{"compound": "Si5C3Ge2", "space_group": "I-4m2", "system": "+3.6% uniaxial strain along [001], other dimensions held", "method": "DFT-PBE", "remark": "doubtful", "energy relative to the unstrained cell [meV/atom]": 12.94}
{"compound": "gray selenium (Se)", "lab value": "volume 27.10 Å³/atom (diffraction)", "method": "PBE+D3(BJ)", "volume [Å³/atom]": 24.4}
{"compound": "ordered InTe0.375Se0.375S0.25", "space_group": "No. 156", "system": "-1.2% strain applied along the [1-100] axis", "method": "PET-OMat-S+D3(BJ) (machine-learned potential)", "energy relative to the unstrained cell [meV/atom]": 0.661, "uniaxial stress, positive in tension [GPa]": -0.575}
{"compound": "hexagonal close-packed Ta", "lab value": "Ta (P-421m): volume 18.41 Å³/atom (diffraction)", "method": "PET-MAD-S 1.6 (machine-learned potential)", "volume [Å³/atom]": 18.5}
{"compound": "fluorite-type SiO2", "method": "DFT-PBE", "energy relative to the P6222 structure [meV/atom]": 1251}
{"compound": "ordered Ge0.5Si2.5N4", "space_group": "No. 6", "system": "-0.75% strain applied along the [001] axis", "method": "PET-MAD-S 1.6 (machine-learned potential)", "energy relative to the unstrained cell [meV/atom]": 0.535, "uniaxial stress, positive in tension [GPa]": -2.158}
{"compound": "TaCrH", "space_group": "Amm2", "method": "DFT-PBE", "volume [Å³/atom]": 10.7}
{"compound": "Ba2FeNbO6", "space_group": "No. 123", "system": "biaxially strained by +2.4% in the (001) plane, cell otherwise fixed", "method": "DFT-PBEsol", "density of states within about 0.2 eV of the Fermi level [states/eV per atom]": 0.256, "spin polarisation near the Fermi level [%]": -44.27, "largest spin moment on one atom [μB]": 3.553, "energy relative to the unstrained cell [meV/atom]": 16.38, "mean in-plane stress, positive in tension [GPa]": 8.145}
{"compound": "ZrSi3O8", "space_group": "No. 42", "system": "(100) in-plane biaxial strain of +3%", "method": "DFT-r2SCAN", "mean electron effective mass [m_e]": 0.88}
{"compound": "WReSe3Te", "space_group": "No. 44", "method": "PBE+D3(BJ)", "largest spin moment on one atom [μB]": 0.465}
{"compound": "chalcopyrite AgGaS2", "space_group": "I-42d", "lab value": "bulk modulus 72.2 GPa (average of published measurements)", "method": "DFT-PBEsol", "bulk modulus [GPa]": 73}
{"compound": "ordered GaP0.25As0.25Sb0.5", "space_group": "No. 8", "system": "(001) in-plane biaxial strain of +0.8%", "method": "DFT-HSE06", "calculated smallest direct gap [eV]": 1.010}
{"compound": "ordered Hf0.5Zr0.5MoO4", "space_group": "No. 21", "method": "CHGNet 0.3.0 (machine-learned potential)", "volume [Å³/atom]": 14.1}
{"compound": "Mo3ReS8", "space_group": "No. 187", "system": "(0001) in-plane biaxial strain of +2.4%", "method": "PBE+D3(BJ)", "remark": "doubtful", "density of states within about 0.4 eV of the Fermi level [states/eV per atom]": 0.281}
{"compound": "Ga4P3As", "space_group": "Pm", "method": "DFT-PBEsol", "formation energy [eV/atom]": -0.37}
{"compound": "BiTeCl", "system": "freestanding sheet, uniaxially strained by -0.8% along a shortest lattice vector", "method": "SCAN", "remark": "doubtful", "ionization energy [eV]": 6.06}
{"compound": "ordered Mg0.5Zn0.5SnO2", "space_group": "No. 129", "system": "under an applied pressure of 3 GPa", "method": "PBE+D3(BJ)", "mean electron effective mass [m_e]": 0.58}
{"compound": "PtPdGe", "space_group": "No. 189", "method": "MS2", "formation energy [eV/atom]": -0.55}
{"compound": "TaWS2Se2", "space_group": "P-6m2", "method": "LAK", "density of states within about 0.2 eV of the Fermi level [states/eV per atom]": 0.405}
{"compound": "L12 Fe3Pt", "system": "under an applied pressure of 3 GPa", "method": "DFT-PBE", "remark": "without LO-TO splitting", "highest zone-center phonon frequency [cm-1]": 280}
{"compound": "Sc3AlN4", "space_group": "Cmmm", "system": "+1.6% biaxial strain in the (001) plane", "method": "PET-OMAD-S (machine-learned potential)", "energy relative to the unstrained cell [meV/atom]": 7.851, "mean in-plane stress, positive in tension [GPa]": 7.333}
{"compound": "ordered SrZr0.5Ti0.5O3", "space_group": "No. 25", "method": "DFT-PBE", "formation energy [eV/atom]": -3.20}
{"compound": "Hg4CI4", "space_group": "No. 139", "method": "DFT-r2SCAN", "remark": "doubtful: it includes the strain energy of another functional's geometry", "formation energy [eV/atom]": 0.44}
{"compound": "Fe2RhNi", "space_group": "No. 123", "system": "+0.75% strain applied along the [001] axis", "method": "DFT-PBE", "net magnetic moment [μB/atom]": 1.89}
{"compound": "HfZr3S8", "space_group": "R-3m", "method": "SevenNet-0 (machine-learned potential)", "elastic constant C44 [GPa]": 43.49}
{"compound": "Mg3Hg3S4Se2", "space_group": "No. 8", "method": "DFT-PBEsol", "remark": "doubtful", "mean electron effective mass [m_e]": 0.19}
{"compound": "ordered Mg0.5Cd0.5", "space_group": "No. 227", "system": "at the lattice parameters of LiCd", "method": "PBE+SOC", "density of states within about 0.2 eV of the Fermi level [states/eV per atom]": 0.336, "mean Fermi velocity [10⁵ m/s]": 10.71}
{"compound": "Ge2Si4C", "space_group": "No. 8", "system": "(010) in-plane biaxial strain of -2%", "method": "DFT (LDA)", "lattice constant a [Å]": 11.89, "lattice constant b [Å]": 3.674, "lattice constant c [Å]": 10.69, "density [g/cm³]": 3.851, "mean distance to the nearest neighbour [Å]": 2.091, "shortest distance from Ge to its first shell of neighbours [Å]": 1.959}
{"compound": "TiMo2Si6", "space_group": "C222", "system": "+4.5% shear strain between [010] and [001]", "method": "DFT-PBEsol", "mean distance to the nearest neighbour [Å]": 2.506, "shortest distance from Mo to its first shell of neighbours [Å]": 2.520, "longest distance from Mo to its first shell of neighbours [Å]": 2.728}
{"compound": "Zn4SnSe5", "space_group": "No. 139", "method": "PET-OMat-S (machine-learned potential)", "remark": "without LO-TO splitting", "highest zone-center phonon frequency [cm-1]": 173}
{"compound": "ordered Mg0.5Zn0.5O", "space_group": "No. 123", "method": "DFT-PBEsol", "remark": "without LO-TO splitting", "highest zone-center phonon frequency [cm-1]": 497}
{"compound": "GaAlSb2", "space_group": "P3m1", "method": "WC", "calculated smallest direct gap [eV]": 0.342}